Calculated properties

compound & space group & experiment & theory & remark & average volume per atom [Å^3/atom] \\
\hline
Mg2Cd4Te3Se3 & P1 & - & hybrid DFT (HSE06) & - & 31.2 \\
PtAg$_{2}$Cu$_{3}$ & R3m, no. 160 & - & DFT (r2SCAN) & - & 14.2 \\
NiSn$_{2}$ & Pnma, no. 62 & - & DFT (r2SCAN) & - & 20.1 \\
LaCoAs2 & P4/nmm & - & DFT (r2SCAN) & doubtful & 20.4 \\
TiIrSi & P-6m2 & - & hybrid DFT (HSE06) & - & 14.2 \\
Zr2AuB2 & Cmmm & - & DFT (PBEsol) & - & 13.9 \\
KBa$_{2}$BiO & C2/m, no. 12 & - & SevenNet-l3i5 (machine-learned potential) & - & 32.2 \\
Y4ZnAl3 & P4/mmm & - & DFT (r2SCAN) & - & 23.2 \\
PtS$_{2}$ & C2/m, no. 12 & PtS2 (P-3m1): volume 18.26 Å³/atom (diffraction) & HSE06+D3 & - & 19.2 \\
V$_{9}$Mo & C2/m, no. 12 & - & DFT (PBEsol) & - & 13.1 \\
LiCdBO$_{3}$ & P$\bar{1}$, no. 2 & volume 10.99 Å³/atom (diffraction) & DFT (r2SCAN) & - & 10.9 \\
Mg$_{12}$Ag$_{2}$AlGa & Cmmm, no. 65 & - & PET-OMat-S (machine-learned potential) & - & 21.0 \\
ordered Ga$_{0.2}$Al$_{0.8}$Sb & I$\bar{4}$m2, no. 119 & - & DFT (PBEsol) & - & 29.2 \\
Cu2ZnBr4 & P-42m & - & hybrid DFT (HSE06) & - & 26.5 \\
Hf$_{2}$CoN$_{2}$ & I4/mmm, no. 139 & - & DFT (PBEsol) & - & 11.4 \\
PdAu$_{3}$Al & C2/m, no. 12 & - & DFT (PBEsol) & - & 16.0 \\